Computed values

Ba2P3Pd3 (No. 71) by r2SCAN meta-GGA → calculated band gap 0.0 eV
Bi16NbO48Sc15 (No. 1) by HSE06 hybrid DFT → calculated band gap 1.4 eV
AsMgPSn (No. 24) by HSE06 hybrid DFT → calculated band gap 1.7 eV
Zr36Pb12SiO12 (P1), no spin by r2SCAN meta-GGA → calculated band gap 0.0 eV
Ca4Li2O13Si4 (No. 2) by GW (G₀W₀@r2SCAN) → calculated band gap 7.7 eV
pyrochlore Mn2O7Sc2 by HSE06 hybrid DFT → calculated band gap 3.0 eV
PdSbTe (P213) by HSE06 with spin-orbit coupling → calculated band gap 0.0 eV [observed: PdSbTe (cobaltite type): band gap 0 eV (a metal, no gap)]
chalcopyrite-type zinc silicon phosphide, start: r²SCAN by GW (G₀W₀@r2SCAN) → calculated band gap 2.1 eV [observed: band gap 2.13 eV (77 K, pseudodirect or indirect, weak, E perpendicular to c, possibly defect-related, absorption)]
MgRuSn2 (No. 63) by r2SCAN meta-GGA → calculated band gap 0.0 eV
Gd2SeBr2 (R-3m) by r2SCAN+D4 → calculated band gap 0.0 eV
In3Li2O8Sb (No. 212) by HSE06 hybrid DFT → calculated band gap 3.8 eV
Cd3Mg8S12Sr (No. 1) by r2SCANh → calculated band gap 3.7 eV
AsHgNaO4 (No. 63) by HSE06 hybrid DFT → calculated band gap 2.3 eV
Cr7N16Os (No. 6) by HSE06 hybrid DFT → calculated band gap 0.0 eV
La2Pt2O7 (Fd-3m) by DD-RSH-CAM with spin-orbit coupling → calculated band gap 3.1 eV
In2Se5 (No. 5) by HSE06 hybrid DFT → calculated band gap 1.9 eV
rock-salt germanium monotelluride by QSGW → calculated band gap 0.3 eV [observed: GeTe (distorted rock salt, R3m): band gap 0.6 eV]
FePd2Pt2 (No. 139) by r2SCAN meta-GGA → calculated band gap 0.0 eV
CaSc2Se4 (P2/m) by HSEsol → calculated band gap 1.4 eV
MgS (F-43m) by DD-r2SCANH → calculated band gap 5.7 eV
GeSSe (No. 14) by HSE06 hybrid DFT → calculated band gap 2.9 eV
SrHfO3 (R-3) by r2SCAN meta-GGA → calculated band gap 5.2 eV [observed: SrHfO3 (cubic perovskite, Pm-3m): band gap 6.1 eV]
CdIn2S4 (cadmium indium sulfide) (No. 82) by HSE06 hybrid DFT → calculated band gap 2.5 eV [observed: CdIn2S4 (spinel, Fd-3m): band gap 2.3 eV]
In2S2Te (No. 109) by HSEsol → calculated band gap 2.5 eV